Ge2 Si1 [#74] was studied in HSE06@PBE, where its calculated band gap equals 0.98 eV.
Within PBE0@PBE, the (001) surface plane of cubic CsO4Cl (4.0 Å thick film) is found to have a calculated band gap of 7.84 eV.
The (10-10) surface plane of w-BN (6.6 Å thick film) was studied in optB88-vdW, where its calculated band gap equals 4.28 eV. In experiments on bulk BN (phase not stated), the band gap is 6.0 eV (indirect).
The (11-20) surface plane of Pb4 Se4 Sn1 Te1 [#160] (4.3 Å thick film) was studied in PBEsol, where its calculated band gap equals 1.28 eV. Experiment gives bulk Pb4 Se4 Sn1 Te1 (alloy, Fm-3m) a band gap of 0.14 eV (300 K, handbook value).